Simulation summary

r2SCAN meta-GGA run on La6Cd3In (space group #25) finished: mean atomic volume = 32 A^3/atom
PET-OMAD-S (machine-learned potential) run on ordered Zn0.25Hg0.75Se (space group #38) finished: mean atomic volume = 29 A^3/atom
HSE06 hybrid DFT run on titanium monoarsenide (space group #129) finished: mean atomic volume = 17 A^3/atom
mBEEF run on antiperovskite La3AlC finished: mean atomic volume = 28 A^3/atom
HSE06 hybrid DFT run on RbKPtF6 (space group #149) finished: mean atomic volume = 21 A^3/atom
GFN1-xTB (tight binding) run on Ga2Al2As3P (space group Fmm2) finished: mean atomic volume = 22 A^3/atom
HSE06 hybrid DFT run on ScAlTe3 (space group #11) finished: mean atomic volume = 33 A^3/atom
r2SCAN meta-GGA run on wurtzite beryllium monoxide (space group #186), uniaxial [11-20] strain of +2% finished: mean atomic volume = 7 A^3/atom [observed: unstrained BeO (P63mc): volume 6.90 Å³/atom (diffraction)]
SCAN run on MgYNiCu (space group #216) finished: mean atomic volume = 17 A^3/atom
MACE-MPA-0 (machine-learned potential) run on CsZnBiF6 (space group #149), ε_biax = -0.5% in the (10-10) plane finished: mean atomic volume = 22 A^3/atom
optB88-vdW run on LaRuZn (space group #187) finished: mean atomic volume = 22 A^3/atom
DFT (PBEsol) run on Cd3SnSe4 (space group #121), uniaxial [100] strain of -1% finished: mean atomic volume = 30 A^3/atom
DFT-LDA run on In2B2N3As (space group #25) finished: mean atomic volume = 13 A^3/atom
r²SCAN+rVV10 run on sodium metagallate (space group #166) finished: mean atomic volume = 10 A^3/atom [observed: NaGaO2 (Pna21): volume 13.12 Å³/atom (diffraction)]
DFT-LDA run on AlPS2Se2 (space group #5) finished: mean atomic volume = 23 A^3/atom
AM05 run on ordered In0.5Al0.5Sb (space group #156) finished: mean atomic volume = 32 A^3/atom
PET-OMat-S (machine-learned potential) run on TiV2Co6Sn3 (space group #71), external pressure of 4 GPa finished: mean atomic volume = 13 A^3/atom
DFT (PBEsol) run on K2SbO3F (space group I4mm) finished: mean atomic volume = 15 A^3/atom
r2SCAN meta-GGA run on VIr2Ga (space group Fm-3m) finished: mean atomic volume = 14 A^3/atom
DFT (PBEsol) run on PdNiO2 (space group #166), ε_biax = +0.5% in the (0001) plane finished: mean atomic volume = 11 A^3/atom
OFR2 run on IrSn (space group #63) finished: mean atomic volume = 19 A^3/atom [observed: IrSn (P63/mmc): volume 19.05 Å³/atom (diffraction)]
DFT (PBEsol) run on Sr2BiSbO6 (space group #148), external pressure of 2 GPa finished: mean atomic volume = 14 A^3/atom
optB86b-vdW run on V2CAl (space group #166) finished: mean atomic volume = 12 A^3/atom
SOGGA11 run on Ag2RhO2F (space group #164) finished: mean atomic volume = 14 A^3/atom